Computed values

Crystal  Symmetry  Case  Theory  Remark  Result  experiment
double perovskite Ba₂CaO₆Os  -  -  DFT (r2SCAN)  -  shortest Os–O bond length 1.92 angstrom; shortest Ca–O bond length 2.26 angstrom; shortest Ba–O bond length 2.96 angstrom  -
BaCa2P2  P-3m1  (10-10) surface, ending in half a plane of Ba over CaP  r²SCAN+rVV10  -  surface energy 0.90 J m⁻²  -
Y-124 (Y-124)  -  (010) surface plane, top layer Ba, then O and, on the other side, top layer Cu, then 2 O  DFT (r2SCAN)  -  avg. surface energy γ_s 0.83 J m⁻²; mean direction-averaged surface stress (tensile positive) 1.4 N/m  -
iridium trifluoride  R-3c  -  DFT (r2SCAN)  -  atomic volume 12.1 Å3/atom  volume 12.13 Å³/atom (diffraction)
silver cadmium aluminum oxide AgCd₂AlO₄  I-42m  (001) surface plane, top layer half a layer of Cd, then 2 O  DFT (r2SCAN)  -  surface energy 1.28 J m⁻²  -
Sr6BiAl(BO3)6  R-3  (10-11) surface, ending in half a plane of AlO2 over O, from the bulk band edges  hybrid DFT (HSE06)  -  valence band maximum below the vacuum level 7.39 eV  -
cobalt hydroxychloride  C2/m  (31-1) surface plane, top layer OHCl, then 2 Co, from the bulk band edges  hybrid DFT (HSE06)  -  electron affinity (EA) 3.04 eV  -
sanmartinite (zinc tungstate)  -  point defect Sm_Zn, in the growth that favours it most  r²SCAN with HSE06 band edges  further charges may be stable  formation energy for E_F in the middle of the band gap -0.34 eV  -
barium aluminum oxide BaAl₄O₇  Pmn2₁  point defect v_Al, site 4b at 0.25 0.18 0.47  r²SCAN with HSE06 band edges  further charges may be stable  number of unpaired electrons (q = +2) 1; number of unpaired electrons (q = +1) 2; number of unpaired electrons (q = 0) 1; number of unpaired electrons (q = -1) 0.00; number of unpaired electrons (q = -3) 0.00  -
Tb-Os-Ga compound TbOsGa₃  Pm-3m  (111) surface plane, top layer 3 Ga, then Ga  DFT (r2SCAN)  -  WF 4.38 eV  -
barium pentatitanate  P2₁/c  point defect C_O, site 4e at 0.21 0.57 0.67  r²SCAN with HSE06 band edges  further charges may be stable  PL band width W(300 K) for hole capture by the -2 state 0.60 eV  -
fcc Ca  Fm-3m  (110) surface, ending in Ca over Ca  DFT (r2SCAN)  -  outward shift δz of outer Ca atoms with respect to mid-slab -0.04 angstrom  -
vanadium germanide V₇Ge  Pm-3  (111) surface plane, top layer half a layer of V, then 3 V  DFT (r2SCAN)  -  WF 3.76 eV  -
Cd0.629Mg0.371Te  F-43m  random alloy  r²SCAN+rVV10  -  enthalpy of formation -0.70 eV per atom  -
3R-molybdenum sulfide selenide  -  point defect F_Se, in the growth that favours it most  r²SCAN+rVV10 with HSE06 band edges  -  formation energy (charge +1, Fermi level at VBM) 0.69 eV; formation energy (charge 0, Fermi level at VBM) 1.34 eV; formation energy (charge -1, Fermi level at VBM) 2.51 eV; formation energy (charge -2, Fermi level at VBM) 4.20 eV; formation energy (charge -3, Fermi level at VBM) 6.04 eV  -
bismuth selenide Bi₂Se  P-3m1  (0001) surface plane, top layer Se, then Bi and, on the other side, top layer Bi, then Bi and Bi  r²SCAN+rVV10  -  avg. surface energy γ_s 0.23 J m⁻²; mean direction-averaged surface stress (tensile positive) 0.6 N/m  -